Simulation summary

| Crystal | Symmetry | Functional | Cell volume per atom [Å³ per atom] | experimental value |
|---|---|---|---|---|
| La$_4$SbSe$_2$S | Fmmm, #69 | r2SCAN | 29.5 | - |
| CsReF$_6$ | R$\bar{3}$, #148 | r2SCAN | 18.6 | volume 18.11 Å³/atom (diffraction) |
| Y$_4$As$_2$PSb | Cmmm, #65 | PET-MAD-S 1.6 (machine-learned potential) | 25.4 | - |
| calcium pyroniobate | C2/m, #12 | HSE06 | 16.0 | Ca2Nb2O7 (Pna21): volume 12.72 Å³/atom (diffraction) |
| HfCoSi | I4/mmm, #139 | r2SCAN+rVV10 | 14.4 | - |
| AgCuIn$_2$TeS$_3$ | Cm, #8 | r2SCAN | 24.8 | - |
| MgPd$_5$Ag$_4$ | P4/mmm, #123 | PET-OMat-S (machine-learned potential) | 16.4 | - |
| scandium(III) selenide | R$\bar{3}$c, #167 | HSE06 | 24.3 | - |
| ZnCdO$_4$ | P2$_1$/c, #14 | MACE-MPA-0 (machine-learned potential) | 11.5 | - |
| barium calcium tungstate | Fm$\bar{3}$m, #225 | r2SCAN | 14.8 | Ba2CaWO6 (I4/m): volume 14.81 Å³/atom (diffraction) |
| SrPdIn | P$\bar{6}$2m, #189 | PBEsol | 24.0 | - |
| Sc$_3$Te$_4$ | C2/m, #12 | MACE-MPA-0 (machine-learned potential) | 28.7 | - |
| V$_3$Ni$_2$ | I4/mmm, #139 | PBEsol | 11.7 | - |
| Nb$_2$RuTe$_4$ | C2/m, #12 | PBEsol | 22.1 | - |
| HfMoZrSnSe8 | P-1 | rev-vdW-DF2 | 24.4 | - |
| MgPb$_2$S$_2$Se | P$\bar{3}$m1, #164 | SevenNet-l3i5 (machine-learned potential) | 24.9 | - |